{"formula": "strontium bismuth tantalate (SrBi2Ta2O9)", "sg": "Cmc21", "xc": "r2SCAN+rVV10", "volume [Å³ per atom]": 16.3, "measured": "volume 13.64 Å³/atom (diffraction)"}
{"formula": "ilmenite-type calcium stannate", "xc": "DFT-r2SCAN", "volume [Å³ per atom]": 13.4, "measured": "volume 13.29 Å³/atom (diffraction)"}
{"formula": "Ba6Sr2Mg", "sg": "C2/m", "xc": "DFT-r2SCAN", "volume [Å³ per atom]": 59.4}
{"formula": "Nb1 Te4 Zr1", "sg": "P2/m", "xc": "r2SCAN+rVV10", "volume [Å³ per atom]": 28.7}